Formula  Symmetry  System  Functional  Remark  Largest local spin magnetic moment μ_spin [Bohr magnetons]  measured
clinopyroxene cobalt metagermanate  -  -  r2SCAN+rVV10  doubtful: the cell isn't fully relaxed  2.651  ordered moment = 2.86 μB (single crystal, for Co, 3 K, single-crystal neutron diffraction)
copper(III) fluoride  P6_322, #182  neutral copper vacancy, simulation box of 24 atoms  r²SCAN  doubtful  1.113  -
KGeVCl6  P312, #149  (11-20) surface, d_slab = 9.8 Å  LDA  -  1.883  -
MnFe5Pd3Ni3  Cm  neutral Mn-on-Ni antisite (site 2 of 3), 36-atom cell  PBEsol  -  3.439  -
SrV2O5  P2_1/m, #11  -  SCAN+rVV10  -  0.985  -
Li3CeBi2  C2/m, #12  -  HSE06  -  1.008  -
SrLa2Ni9  R-3m, #166  neutral nickel vacancy (site 2 of 3), simulation box of 36 atoms  BEEF-vdW  -  0.007  -
Bi12As4SbS23  Cm  -  LDA  doubtful  0.009  -
purpurite (manganese(III) phosphate)  -  -  r2SCAN+rVV10  not the ground state  3.426  -
Rb2RhF6  P-3m1, #164  (11-20) surface, d_slab = 5.9 Å  r2SCAN+D3(BJ)  -  0.624  -
Cs2SnCl4Br2  I4/mmm, #139  neutral interstitial cesium, simulation box of 36 atoms  DD-r2SCANH  -  0.150  -
NiIn2SnO6  R3  -  r²SCAN  -  1.677  -
Hf3V2Se9Te  P3m1, #156  -  HSE03  -  1.768  -
CrAl  Fd-3m  -  r²SCAN  -  2.965  -
NdPd3S4  Pm-3n  -  HSE06  -  2.998  -
Ruddlesden-Popper strontium orthotitanate  I4/mmm, #139  titanium-site manganese, substituted fraction x = 1/5  PBEsol  doubtful: differences from other cells or methods may come from unequal k-meshes, smearings or other settings  2.427  -
Rb2VF2Cl4  C2/m  -  LDA+U  -  1.014  -
Sr3Ti2RhO9  P-3m1  -  HSE06  -  0.683  -
Mn6ZnGeN2  P4/mmm, #123  -  HSE12s  -  4.013  -
In2AlPAs2  P3m1, #156  neutral indium antisite on the arsenic site (site 2 of 4), simulation box of 48 atoms  LDA  -  0.000  -
W2MoVO8  Cmmm  (010) surface, 6.8 Å film  HSE06  doubtful  2.385  -
MnPt2Se6  -  neutral selenium vacancy (next to 1 Mn and 2 Pt) in a sheet, simulation box of 27 atoms  sX-LDA  -  4.511  -
Ag2Cr3TaS8  R-3m, #166  -  r²SCAN  -  2.920  -
MgVO3  Cmcm, #63  -  mBEEF  -  1.076  -